Computed values

Task: estimate the PBEsol result for Zr3Pt4As4 (space group I-42m).
Answer: B_0 128 GPa

Task: estimate the HSE06 result for YPt5Al2 (space group I4/mmm).
Answer: B_0 189 GPa

Q: What does MACE-MPA-0 (machine-learned potential) give for CaBePH (space group P3m1)?
A: The modulus of rigidity (Hill average) is 54.39 GPa, the E_VRH is 128.7 GPa, the single-crystal elastic constant C11 is 183.7 GPa, the single-crystal elastic constant C12 is 49.58 GPa, the single-crystal elastic constant C13 is 24.76 GPa and the single-crystal elastic constant C33 is 89.25 GPa.

Q: What does HSE12s give for 4H-Ge (space group P63/mmc) (+3.6% biaxial strain in the (11-20) plane)?
A: The volume per atom is 24.3 Å^3/atom.
Experiment gives unstrained Ge (Fd-3m) a volume of 22.64 Å³/atom (298 K, diffraction).

Task: estimate the PBEsol result for NiRhSi4 (space group P4/mmm).
Answer: volume per atom 13.9 Å^3/atom

Task: estimate the PET-OMat-S (machine-learned potential) result for ScAgGa (space group Imm2).
Answer: B_0 82 GPa

Task: estimate the WC result for CoNiAg (space group I4mm).
Answer: density of states N(E) averaged over approximately E_F ± 0.2 eV 0.946 states/eV per atom, mean Fermi speed 2.679 10⁵ m/s, spin polarisation near the Fermi level -63.41 % and largest local spin magnetic moment μ_spin 1.734 μ_B

Task: estimate the LDA result for ordered Ta0.5Nb0.5Co2B2 (space group Cmmm).
Answer: volume per atom 9.3 Å^3/atom

Q: What does PBEsol give for CaScSb (space group P4/nmm) (remark: doubtful)?
A: The ρ_ab (phonon-limited, 300 K) is 76.46 μΩ·cm, the ρ_c (phonon-limited, 300 K) is 99.01 μΩ·cm, the λ is 0.379 and the electronic mean free path at room temperature is 3.959 nm.

Q: What does PET-MAD-S 1.6 (machine-learned potential) give for CuSnP2 (space group I-42d)?
A: The volume per atom is 21.1 Å^3/atom.

Task: estimate the PBEsol result for ordered CaMnSn0.75Ge0.25 (space group I4mm) (on the lattice of Sr4Mn4Sn3Ge).
Answer: net magnetization 1.22 Bohr magnetons per atom

Task: estimate the PET-OMat-S (machine-learned potential) result for WVC2 (space group Amm2) (remark: without LO-TO splitting).
Answer: highest Γ-point phonon frequency 746 cm⁻¹

Task: estimate the HSE06 result for LiCd2GaS4 (space group I-42m) (+3% biaxial strain in the (001) plane).
Answer: calculated minimum direct energy gap 2.990 eV, strain energy per atom 5.865 meV per atom and average in-plane stress (tensile positive) 1.343 GPa

Q: What does PBEsol give for Rb2NaIrCl6 (space group I4/m)?
A: The B_0 is 24 GPa.

Q: What does HSE06 give for Sr2CaS3 (space group P-3m1)?
A: The calculated energy gap is 3.42 eV.

Task: estimate the PBEsol result for Na3InP2 (space group Ibam) (remark: without LO-TO splitting).
Answer: highest Γ-point phonon frequency 286 cm⁻¹

Q: What does MACE-MPA-0 (machine-learned potential) give for SnGeSe3 (space group R-3)?
A: The ΔE_f is -0.23 eV/atom.

Q: What does r2SCAN give for Ta4WRu (space group P4/mmm)?
A: The lattice constant a is 3.202 Å, the length of lattice vector c is 9.836 Å, the density is 16.61 g/cm³, the mean NN distance is 2.766 Å and the mean interatomic distance between tantalum and its 14 nearest neighbouring atoms is 2.986 Å.

Task: estimate the OFR2 result for Li3IrO4 (space group Cmmm) (remark: not the ground state).
Answer: volume per atom 9.0 Å^3/atom

Q: What does rev-vdW-DF2 give for Ti3Pt3GeSi2 (space group Imm2)?
A: The volume per atom is 17.3 Å^3/atom.

Task: estimate the r2SCAN result for VSn3O8 (space group Immm).
Answer: net magnetization 0.08 Bohr magnetons per atom

Q: What does PBEsol+SOC give for MgY2Co2 (space group Immm) (at 1.5 GPa)?
A: The density of states N(E) averaged over approximately E_F ± 0.2 eV is 0.612 states/eV per atom.

Q: What does HISS give for SrAgO2 (space group P4/mmm) (-0.8% uniaxial strain along [001])?
A: The lowest optical phonon frequency at Γ (imaginary shown as negative) is 110.5 cm⁻¹.

Q: What does PBEsol give for SnZrGe2O7 (space group C2) (remark: doubtful)?
A: The electron effective mass is 1.13 m_e.

Task: estimate the LDA result for ScGaAl (space group P-6m2).
Answer: volume per atom 16.9 Å^3/atom

Task: estimate the EAM (force field) result for Mg4AuAl (space group I422) (remark: doubtful: it relaxed to a cell whose proportions differ from the given one's by over 8%).
Answer: B_0 60 GPa

Q: What does HSE06 give for Hf2GaC (space group R-3m)?
A: The volume per atom is 16.3 Å^3/atom.

Q: What does r2SCAN give for In3AsS3 (space group Cm) (+4.5% uniaxial strain along [001])?
A: The calculated minimum direct energy gap is 0.559 eV.

Q: What does HISS give for BaCuGa (space group P-6m2) (on the lattice of BaPdGa)?
A: The density of states N(E) averaged over approximately E_F ± 0.2 eV is 0.777 states/eV per atom and the mean Fermi speed is 4.453 10⁵ m/s.

Q: What does PBEsol+DMFT give for BaPdO3 (space group Pm-3m)?
A: The largest persistent d-electron local moment in the paramagnet is 0.049 μ_B, the maximum short-time (τ = 0) d-shell moment is 1.121 μ_B and the quasi-particle mass in units of the bare band mass is 1.070.

Task: estimate the rev-vdW-DF2 result for Ba2AlTe4 (space group P21/m).
Answer: density of states N(E) averaged over approximately E_F ± 0.4 eV 0.114 states/eV per atom

Task: estimate the PBEsol result for ordered LaTlS0.5Se1.5 (space group P3m1) (remark: without LO-TO splitting).
Answer: highest Γ-point phonon frequency 226 cm⁻¹